With a learned potential, harmonic, on a structure that the potential relaxed and DFT didn't, we obtain for LiCa3SbO6 [R-3c] (element: Sb) a minimum optical mode frequency at Γ from a machine-learning force field (MLFF, imaginary modes negative) of 122 cm^-1, a highest zone-centre mode wavenumber from an ML force field neglecting LO/TO splitting of 733 cm^-1, a minimum phonon frequency over cell-doubling q-points with a machine-learned interatomic potential (negative values denote imaginary frequencies) of 43 cm^-1, a largest imaginary phonon frequency from a machine-learning potential (given as negative, 0 if none) of 0 cm^-1, an upper limit of the phonon spectrum predicted by an ML potential of 761 cm^-1 and an average phonon frequency from a machine-learning interatomic potential of 335 cm^-1.
With a learned potential, harmonic, on a structure that the potential relaxed and DFT didn't, we obtain for NaLaTi2O6 [R-3] a minimum optical mode frequency at Γ from a machine-learning force field (MLFF, imaginary modes negative) of -75 cm^-1, a highest zone-centre mode wavenumber from an ML force field neglecting LO/TO splitting of 878 cm^-1, a minimum phonon frequency over cell-doubling q-points with a machine-learned interatomic potential (negative values denote imaginary frequencies) of -8 cm^-1, a largest imaginary phonon frequency from a machine-learning potential (given as negative, 0 if none) of -75 cm^-1 and an upper limit of the phonon spectrum predicted by an ML potential of 879 cm^-1.
With a learned potential, harmonic, on a structure that the potential relaxed and DFT didn't, we obtain for CaGeTe2 [P4/mmm, no. 123] a minimum optical mode frequency at Γ from a machine-learning force field (MLFF, imaginary modes negative) of -118 cm^-1, a highest zone-centre mode wavenumber from an ML force field neglecting LO/TO splitting of 211 cm^-1, a minimum phonon frequency over cell-doubling q-points with a machine-learned interatomic potential (negative values denote imaginary frequencies) of -115 cm^-1, a largest imaginary phonon frequency from a machine-learning potential (given as negative, 0 if none) of -118 cm^-1 and an upper limit of the phonon spectrum predicted by an ML potential of 229 cm^-1.
With PET-MAD, harmonic (on a structure that the potential relaxed and DFT didn't), we obtain for BaHg4Se5 [P-4m2, no. 115] (element: Ba) a minimum optical mode frequency at Γ from a machine-learning force field (MLFF, imaginary modes negative) of 12 cm^-1, a highest zone-centre mode wavenumber from an ML force field neglecting LO/TO splitting of 171 cm^-1, a minimum phonon frequency over cell-doubling q-points with a machine-learned interatomic potential (negative values denote imaginary frequencies) of 7 cm^-1, a largest imaginary phonon frequency from a machine-learning potential (given as negative, 0 if none) of 0 cm^-1, an upper limit of the phonon spectrum predicted by an ML potential of 179 cm^-1 and an average phonon frequency from a machine-learning interatomic potential of 95 cm^-1.
Calculations on C4CoKO4 [P-43m, no. 215] with a learned potential, harmonic, on a structure that the potential relaxed and DFT didn't yield a minimum optical mode frequency at Γ from a machine-learning force field (MLFF, imaginary modes negative) of -25 cm^-1, a highest zone-centre mode wavenumber from an ML force field neglecting LO/TO splitting of 2044 cm^-1, a minimum phonon frequency over cell-doubling q-points with a machine-learned interatomic potential (negative values denote imaginary frequencies) of -26 cm^-1, a largest imaginary phonon frequency from a machine-learning potential (given as negative, 0 if none) of -26 cm^-1 and an upper limit of the phonon spectrum predicted by an ML potential of 2052 cm^-1.
Calculations on AlNaSe4Si [I222, no. 23] (element: Na) with a learned potential, harmonic, on a structure that the potential relaxed and DFT didn't yield a minimum optical mode frequency at Γ from a machine-learning force field (MLFF, imaginary modes negative) of 37 cm^-1, a highest zone-centre mode wavenumber from an ML force field neglecting LO/TO splitting of 479 cm^-1, a minimum phonon frequency over cell-doubling q-points with a machine-learned interatomic potential (negative values denote imaginary frequencies) of 29 cm^-1, a largest imaginary phonon frequency from a machine-learning potential (given as negative, 0 if none) of 0 cm^-1, an upper limit of the phonon spectrum predicted by an ML potential of 502 cm^-1 and an average phonon frequency from a machine-learning interatomic potential of 194 cm^-1.
Calculations on Ag4BaTeSe2 [P4/mmm] (element: Ba) with PET-MAD, harmonic (on a structure that the potential relaxed and DFT didn't) yield a minimum optical mode frequency at Γ from a machine-learning force field (MLFF, imaginary modes negative) of 39 cm^-1, a highest zone-centre mode wavenumber from an ML force field neglecting LO/TO splitting of 162 cm^-1, a minimum phonon frequency over cell-doubling q-points with a machine-learned interatomic potential (negative values denote imaginary frequencies) of 19 cm^-1, a largest imaginary phonon frequency from a machine-learning potential (given as negative, 0 if none) of 0 cm^-1, an upper limit of the phonon spectrum predicted by an ML potential of 162 cm^-1 and an average phonon frequency from a machine-learning interatomic potential of 85 cm^-1.
With a learned potential, harmonic, on a structure that the potential relaxed and DFT didn't, we obtain for F3SrTl [P4/nmm, no. 129] a minimum optical mode frequency at Γ from a machine-learning force field (MLFF, imaginary modes negative) of 39 cm^-1, a highest zone-centre mode wavenumber from an ML force field neglecting LO/TO splitting of 363 cm^-1, a minimum phonon frequency over cell-doubling q-points with a machine-learned interatomic potential (negative values denote imaginary frequencies) of 18 cm^-1, a largest imaginary phonon frequency from a machine-learning potential (given as negative, 0 if none) of 0 cm^-1, an upper limit of the phonon spectrum predicted by an ML potential of 376 cm^-1 and an average phonon frequency from a machine-learning interatomic potential of 185 cm^-1.
Calculations on Al4KNa3O16Si4 [I-4, no. 82] with a learned potential, harmonic, on a structure that the potential relaxed and DFT didn't yield a minimum optical mode frequency at Γ from a machine-learning force field (MLFF, imaginary modes negative) of 53 cm^-1, a highest zone-centre mode wavenumber from an ML force field neglecting LO/TO splitting of 1101 cm^-1, a minimum phonon frequency over cell-doubling q-points with a machine-learned interatomic potential (negative values denote imaginary frequencies) of 6 cm^-1, a largest imaginary phonon frequency from a machine-learning potential (given as negative, 0 if none) of 0 cm^-1, an upper limit of the phonon spectrum predicted by an ML potential of 1126 cm^-1 and an average phonon frequency from a machine-learning interatomic potential of 473 cm^-1.
Calculations on O6RbTeV [C2, no. 5] with a learned potential, harmonic, on a structure that the potential relaxed and DFT didn't yield a minimum optical mode frequency at Γ from a machine-learning force field (MLFF, imaginary modes negative) of 42 cm^-1, a highest zone-centre mode wavenumber from an ML force field neglecting LO/TO splitting of 981 cm^-1, a minimum phonon frequency over cell-doubling q-points with a machine-learned interatomic potential (negative values denote imaginary frequencies) of 35 cm^-1, a largest imaginary phonon frequency from a machine-learning potential (given as negative, 0 if none) of 0 cm^-1, an upper limit of the phonon spectrum predicted by an ML potential of 989 cm^-1 and an average phonon frequency from a machine-learning interatomic potential of 383 cm^-1.
With a learned potential, harmonic, on a structure that the potential relaxed and DFT didn't, we obtain for CaHNbO4 [P21, no. 4] a minimum optical mode frequency at Γ from a machine-learning force field (MLFF, imaginary modes negative) of 89 cm^-1, a highest zone-centre mode wavenumber from an ML force field neglecting LO/TO splitting of 3277 cm^-1, a minimum phonon frequency over cell-doubling q-points with a machine-learned interatomic potential (negative values denote imaginary frequencies) of 68 cm^-1, a largest imaginary phonon frequency from a machine-learning potential (given as negative, 0 if none) of 0 cm^-1, an upper limit of the phonon spectrum predicted by an ML potential of 3343 cm^-1 and an average phonon frequency from a machine-learning interatomic potential of 559 cm^-1.
Calculations on CaGeP2S6 [P21] with a learned potential, harmonic, on a structure that the potential relaxed and DFT didn't yield a minimum optical mode frequency at Γ from a machine-learning force field (MLFF, imaginary modes negative) of 55 cm^-1, a highest zone-centre mode wavenumber from an ML force field neglecting LO/TO splitting of 641 cm^-1, a minimum phonon frequency over cell-doubling q-points with a machine-learned interatomic potential (negative values denote imaginary frequencies) of 38 cm^-1, a largest imaginary phonon frequency from a machine-learning potential (given as negative, 0 if none) of 0 cm^-1, an upper limit of the phonon spectrum predicted by an ML potential of 648 cm^-1 and an average phonon frequency from a machine-learning interatomic potential of 257 cm^-1.
Calculations on BaNNbO2 [P4mm, no. 99] with a learned potential, harmonic, on a structure that the potential relaxed and DFT didn't yield a minimum optical mode frequency at Γ from a machine-learning force field (MLFF, imaginary modes negative) of 140 cm^-1, a highest zone-centre mode wavenumber from an ML force field neglecting LO/TO splitting of 786 cm^-1, a minimum phonon frequency over cell-doubling q-points with a machine-learned interatomic potential (negative values denote imaginary frequencies) of 82 cm^-1, a largest imaginary phonon frequency from a machine-learning potential (given as negative, 0 if none) of 0 cm^-1, an upper limit of the phonon spectrum predicted by an ML potential of 950 cm^-1 and an average phonon frequency from a machine-learning interatomic potential of 326 cm^-1.
Calculations on LiO6SbSr3 [R-3c, no. 167] (element: Sb) with a learned potential, harmonic, on a structure that the potential relaxed and DFT didn't yield a minimum optical mode frequency at Γ from a machine-learning force field (MLFF, imaginary modes negative) of 112 cm^-1, a highest zone-centre mode wavenumber from an ML force field neglecting LO/TO splitting of 689 cm^-1, a minimum phonon frequency over cell-doubling q-points with a machine-learned interatomic potential (negative values denote imaginary frequencies) of 62 cm^-1, a largest imaginary phonon frequency from a machine-learning potential (given as negative, 0 if none) of 0 cm^-1, an upper limit of the phonon spectrum predicted by an ML potential of 706 cm^-1 and an average phonon frequency from a machine-learning interatomic potential of 305 cm^-1.
Calculations on BBeGa2Th [I4mm, no. 107] (element: B) with PET-MAD, harmonic, on a structure that the potential relaxed and DFT didn't yield a minimum optical mode frequency at Γ from a machine-learning force field (MLFF, imaginary modes negative) of 127 cm^-1, a highest zone-centre mode wavenumber from an ML force field neglecting LO/TO splitting of 564 cm^-1, a minimum phonon frequency over cell-doubling q-points with a machine-learned interatomic potential (negative values denote imaginary frequencies) of 75 cm^-1, a largest imaginary phonon frequency from a machine-learning potential (given as negative, 0 if none) of 0 cm^-1, an upper limit of the phonon spectrum predicted by an ML potential of 564 cm^-1 and an average phonon frequency from a machine-learning interatomic potential of 240 cm^-1.
Calculations on KO6SbSr3 [R-3c, no. 167] (element: Sb) with a learned potential, harmonic, on a structure that the potential relaxed and DFT didn't yield a minimum optical mode frequency at Γ from a machine-learning force field (MLFF, imaginary modes negative) of 82 cm^-1, a highest zone-centre mode wavenumber from an ML force field neglecting LO/TO splitting of 619 cm^-1, a minimum phonon frequency over cell-doubling q-points with a machine-learned interatomic potential (negative values denote imaginary frequencies) of 61 cm^-1, a largest imaginary phonon frequency from a machine-learning potential (given as negative, 0 if none) of 0 cm^-1, an upper limit of the phonon spectrum predicted by an ML potential of 628 cm^-1 and an average phonon frequency from a machine-learning interatomic potential of 294 cm^-1.
With a learned potential, harmonic, on a structure that the potential relaxed and DFT didn't, we obtain for Be2K3N5 [Aea2, no. 41] a minimum optical mode frequency at Γ from a machine-learning force field (MLFF, imaginary modes negative) of 77 cm^-1, a highest zone-centre mode wavenumber from an ML force field neglecting LO/TO splitting of 2104 cm^-1, a minimum phonon frequency over cell-doubling q-points with a machine-learned interatomic potential (negative values denote imaginary frequencies) of 41 cm^-1, a largest imaginary phonon frequency from a machine-learning potential (given as negative, 0 if none) of 0 cm^-1, an upper limit of the phonon spectrum predicted by an ML potential of 2127 cm^-1 and an average phonon frequency from a machine-learning interatomic potential of 454 cm^-1.
With a learned potential, harmonic, on a structure that the potential relaxed and DFT didn't, we obtain for CsErTe3Zn [Cmcm, no. 63] (element: Cs) a minimum optical mode frequency at Γ from a machine-learning force field (MLFF, imaginary modes negative) of 29 cm^-1, a highest zone-centre mode wavenumber from an ML force field neglecting LO/TO splitting of 194 cm^-1, a minimum phonon frequency over cell-doubling q-points with a machine-learned interatomic potential (negative values denote imaginary frequencies) of 16 cm^-1, a largest imaginary phonon frequency from a machine-learning potential (given as negative, 0 if none) of 0 cm^-1, an upper limit of the phonon spectrum predicted by an ML potential of 200 cm^-1 and an average phonon frequency from a machine-learning interatomic potential of 98 cm^-1.
With a learned potential, harmonic, on a structure that the potential relaxed and DFT didn't, we obtain for CaRhSi2 [Cmcm, no. 63] (element: Rh) a minimum optical mode frequency at Γ from a machine-learning force field (MLFF, imaginary modes negative) of 67 cm^-1, a highest zone-centre mode wavenumber from an ML force field neglecting LO/TO splitting of 432 cm^-1, a minimum phonon frequency over cell-doubling q-points with a machine-learned interatomic potential (negative values denote imaginary frequencies) of 47 cm^-1, a largest imaginary phonon frequency from a machine-learning potential (given as negative, 0 if none) of 0 cm^-1, an upper limit of the phonon spectrum predicted by an ML potential of 433 cm^-1 and an average phonon frequency from a machine-learning interatomic potential of 220 cm^-1.
With a learned potential, harmonic, on a structure that the potential relaxed and DFT didn't, we obtain for MgB2N2 [R-3m] a minimum optical mode frequency at Γ from a machine-learning force field (MLFF, imaginary modes negative) of 340 cm^-1, a highest zone-centre mode wavenumber from an ML force field neglecting LO/TO splitting of 1200 cm^-1, a minimum phonon frequency over cell-doubling q-points with a machine-learned interatomic potential (negative values denote imaginary frequencies) of 210 cm^-1, a largest imaginary phonon frequency from a machine-learning potential (given as negative, 0 if none) of 0 cm^-1, an upper limit of the phonon spectrum predicted by an ML potential of 1206 cm^-1 and an average phonon frequency from a machine-learning interatomic potential of 644 cm^-1.
Calculations on Pd2PrY [Fm-3m, no. 225] with a learned potential, harmonic, on a structure that the potential relaxed and DFT didn't yield a minimum optical mode frequency at Γ from a machine-learning force field (MLFF, imaginary modes negative) of 63 cm^-1, a highest zone-centre mode wavenumber from an ML force field neglecting LO/TO splitting of 150 cm^-1, a minimum phonon frequency over cell-doubling q-points with a machine-learned interatomic potential (negative values denote imaginary frequencies) of 30 cm^-1, a largest imaginary phonon frequency from a machine-learning potential (given as negative, 0 if none) of 0 cm^-1, an upper limit of the phonon spectrum predicted by an ML potential of 165 cm^-1 and an average phonon frequency from a machine-learning interatomic potential of 90 cm^-1.
Calculations on Ca3NaO6Sb [R-3c, no. 167] (element: Sb) with a learned potential, harmonic, on a structure that the potential relaxed and DFT didn't yield a minimum optical mode frequency at Γ from a machine-learning force field (MLFF, imaginary modes negative) of 126 cm^-1, a highest zone-centre mode wavenumber from an ML force field neglecting LO/TO splitting of 696 cm^-1, a minimum phonon frequency over cell-doubling q-points with a machine-learned interatomic potential (negative values denote imaginary frequencies) of 82 cm^-1, a largest imaginary phonon frequency from a machine-learning potential (given as negative, 0 if none) of 0 cm^-1, an upper limit of the phonon spectrum predicted by an ML potential of 720 cm^-1 and an average phonon frequency from a machine-learning interatomic potential of 332 cm^-1.
Calculations on disodium oxalate [I41/amd, no. 141] with a learned potential, harmonic, on a structure that the potential relaxed and DFT didn't yield a minimum optical mode frequency at Γ from a machine-learning force field (MLFF, imaginary modes negative) of 116 cm^-1, a highest zone-centre mode wavenumber from an ML force field neglecting LO/TO splitting of 1623 cm^-1, a minimum phonon frequency over cell-doubling q-points with a machine-learned interatomic potential (negative values denote imaginary frequencies) of 73 cm^-1, a largest imaginary phonon frequency from a machine-learning potential (given as negative, 0 if none) of 0 cm^-1, an upper limit of the phonon spectrum predicted by an ML potential of 1699 cm^-1 and an average phonon frequency from a machine-learning interatomic potential of 547 cm^-1. Measurements on Na2C2O4 (P21/c) find a highest zone-centre phonon of 1643 cm⁻¹ (Raman microprobe).
Calculations on RhZr2 [P6222, no. 180] with a learned potential, harmonic, on a structure that the potential relaxed and DFT didn't yield a minimum optical mode frequency at Γ from a machine-learning force field (MLFF, imaginary modes negative) of 32 cm^-1, a highest zone-centre mode wavenumber from an ML force field neglecting LO/TO splitting of 231 cm^-1, a minimum phonon frequency over cell-doubling q-points with a machine-learned interatomic potential (negative values denote imaginary frequencies) of 14 cm^-1, a largest imaginary phonon frequency from a machine-learning potential (given as negative, 0 if none) of 0 cm^-1, an upper limit of the phonon spectrum predicted by an ML potential of 232 cm^-1 and an average phonon frequency from a machine-learning interatomic potential of 125 cm^-1.